{"formula": "AgCo3CrSe5", "sg": "P3m1", "xc": "r2SCAN", "volume [Å³ per atom]": 21.3}
{"formula": "Co9Ni7H4", "sg": "R3m, No. 160", "xc": "r2SCAN", "volume [Å³ per atom]": 8.9}
{"formula": "double perovskite Pb2MgTeO6", "sg": "R-3, No. 148", "measured": "Pb2MgTeO6 (Fm-3m): volume 12.79 Å³/atom (diffraction)", "xc": "HSE06", "volume [Å³ per atom]": 12.7}
{"formula": "PrPdSn", "sg": "P-62m, No. 189", "measured": "PrPdSn (Pnma): volume 23.26 Å³/atom (diffraction)", "xc": "PBE", "volume [Å³ per atom]": 23.8}
{"formula": "zinc diarsenide", "sg": "I4_122, No. 98", "measured": "ZnAs2 (P21/c): volume 23.29 Å³/atom (diffraction)", "xc": "r²SCAN+rVV10", "volume [Å³ per atom]": 21.1}
{"formula": "KY2CuS4", "sg": "Cmcm, No. 63", "measured": "volume 22.50 Å³/atom (diffraction)", "xc": "r2SCAN", "volume [Å³ per atom]": 22.8}
{"formula": "K2Ti3F10", "sg": "I4/mmm, No. 139", "xc": "r²SCAN+U", "volume [Å³ per atom]": 13.4}
{"formula": "Na2MnS3", "sg": "C2/m, No. 12", "xc": "r2SCAN", "volume [Å³ per atom]": 18.8}
{"formula": "La2Pd3Cd14", "sg": "R-3m", "xc": "r2SCAN", "volume [Å³ per atom]": 21.4}
{"formula": "rubidium cadmium bromide", "sg": "Pm-3m, No. 221", "xc": "r²SCAN+rVV10", "volume [Å³ per atom]": 32.6}
{"formula": "Sc3Zr3C2S4", "sg": "R3m, No. 160", "xc": "r2SCAN", "volume [Å³ per atom]": 16.2}
{"formula": "Be2(BF4)F3", "sg": "Imm2, No. 44", "xc": "r2SCAN", "volume [Å³ per atom]": 15.9}